Q: What does r²SCAN give for In2Al4P3As3 (Cm)?
A: The theoretical largest energy gap near the Fermi level is 1.819 eV and the theoretical highest occupied to lowest unoccupied eigenvalue gap is 1.819 eV.

Q: What does GGA-PBEsol give for GaAl2P3 (11-20) (P3m1) (film 5.8 angstroms in thickness)?
A: The mean NN distance is 2.339 Å, the z_max − z_min of the slab's atomic positions is 4.264 Å and the minimum distance between any two atoms is 2.317 Å.

Task: estimate the PBE0 result for a two-dimensional crystal of SnSSe (P2/m) (layer count 1).
Answer: theoretical electronic band gap 2.23 eV
Experimentally, SnSSe (alloy, P-3m1) has a band gap of 1.59 eV (nanostructure, diffuse reflectance).

Q: What does GGA-PBE give for a neutral Si vacancy in hexagonal diamond silicon (P6_3/mmc) (36-atom supercell, elemental reference states)?
A: The defect formation energy is 3.42 eV.
In the lab, Si (Fd-3m) shows a vacancy formation energy of 3.6 eV (error 0.2 eV).

Q: What does MACE-MPA-0 (machine-learned potential) give for a neutral O-site vacancy (next to 2 Zr) in Ba2ZrTiO6 (Cm) (30-atom supercell, elemental reference states)?
A: The defect formation energy is 5.96 eV.

Task: estimate the PET-OMat-S (machine-learned potential) result for rock-salt zinc sulfide.
Answer: average volume per atom 16.7 Å3/atom
When ZnS (16-layer polytype, P63mc) is measured, the volume is 19.78 Å³/atom (diffraction).

Q: What does GGA-PBE give for Li2AgSn2 (001) (I4_1/amd) (film 14.9 angstroms in thickness)?
A: The work function Φ is 3.82 eV.

Q: What does GGA-PBEsol give for C14 Laves phase NbFe2 (10-10) (film 8.1 angstroms in thickness)?
A: The work function Φ is 4.32 eV.